DFT results

LuCsCl2Br2 [R3m, no. 160], at 1 GPa
functional: DFT-PBEsol
volume: 31 Å³ per atom

SnLa2SrO6 [R3, no. 146], -1% biaxial strain in the (0001) plane
functional: DFT-r2SCAN
volume: 16 Å³ per atom

ZrNiGe [P4/nmm]
functional: DFT-r2SCAN
volume: 16 Å³ per atom

C18H10F2N2O4 [P-1, no. 2], at 2 GPa
functional: vdW-DF3-opt1
volume: 9 Å³ per atom
experimental value: C18H10F2N2O4 (P-1) at ambient pressure: volume = 10.92 Å³/atom (293 K, diffraction)

ordered CuS0.5Te0.5 [R3m, no. 160], at 1.5 GPa
functional: MACE-MPA-0 (machine-learned potential)
volume: 21 Å³ per atom

anti-CdI2-type tantalum hemicarbide, -3% biaxial strain in the (10-10) plane
functional: DFT-PBEsol
volume: 13 Å³ per atom
experimental value: unstrained Ta2C (P-3m1): volume = 13.77 Å³/atom (293 K, diffraction)

SnGa4Sb2Se [I-42m, no. 121]
functional: vdW-DF-C09
volume: 28 Å³ per atom

SnHfPb2O6 [P4/mmm, no. 123]
functional: AM05
volume: 14 Å³ per atom

scheelite yttrium niobate, -1% biaxial strain in the (001) plane
functional: PET-MAD-S 1.6 (machine-learned potential)
volume: 12 Å³ per atom
experimental value: unstrained YNbO4 (C2/c): volume = 12.22 Å³/atom (diffraction)

tetragonal thallium indium ditelluride [I4/mcm, no. 140]
functional: DFT-r2SCAN
volume: 34 Å³ per atom
experimental value: volume = 32.38 Å³/atom (diffraction)

CuAl2-type In2Ag, +0.5% uniaxial strain along [110]
functional: DFT-PBEsol
volume: 22 Å³ per atom
experimental value: unstrained In2Ag (I4/mcm): volume = 22.17 Å³/atom (diffraction)

Sn2Al2AgLiSe8 [Imm2, no. 44]
functional: DFT-r2SCAN
volume: 24 Å³ per atom

CdIn2CaCl6 [R3, no. 146]
functional: DFT-r2SCAN
volume: 29 Å³ per atom

GeSi5 [R32, no. 155]
functional: DFT-r2SCAN
volume: 20 Å³ per atom

Sn6AuAg2Ni3Pd3 [R3, no. 146]
functional: DFT-r2SCAN
volume: 18 Å³ per atom

Pb4SbAsBr2 [I-4m2]
functional: MS0
volume: 32 Å³ per atom